DFT results

Nb2MgS4 [Pnnm]
functional: PET-MAD-S 1.6+D3(BJ) (machine-learned potential)
mean atomic volume: 17.8 A^3/atom

ordered NaIn0.5Ga0.5S2 [I-4]
functional: SevenNet-0 (machine-learned potential)
remark: doubtful: it relaxed to a cell whose proportions differ from the given one's by over 8%
mean atomic volume: 25.5 A^3/atom

Sc5Sb4Te [I4/mmm]
functional: PET-OMat-S (machine-learned potential)
mean atomic volume: 25.6 A^3/atom

Ca6S2OCl6 [P-31m]
functional: MACE-MPA-0+D3(BJ) (machine-learned potential)
mean atomic volume: 23.8 A^3/atom

ZnRuMnV [F-43m]
functional: MACE-MPA-0 (machine-learned potential)
mean atomic volume: 13.4 A^3/atom

TlKSe2 [I4/mcm]
functional: HSE03
mean atomic volume: 30.2 A^3/atom

Co2SrO3 [Cmmm]
functional: HISS
mean atomic volume: 12.9 A^3/atom

AgCuS (silver copper sulfide) [Pnma]
functional: r2SCAN
mean atomic volume: 17.8 A^3/atom
experiment: AgCuS (Pmc21): volume 17.58 Å³/atom (13 K, diffraction)

Ti4Fe3Rh [P4/mmm]
functional: r2SCAN
remark: doubtful
mean atomic volume: 13.6 A^3/atom

ordered Sn0.5Si0.25Ge0.25O2 [I-4m2]
functional: PBEsol
mean atomic volume: 11.1 A^3/atom

AgCuCs2O2 [Fmmm]
functional: vdW-DF3-opt1
mean atomic volume: 24.6 A^3/atom

CdSn3S4 [Pm-3m]
functional: r2SCAN
mean atomic volume: 23.4 A^3/atom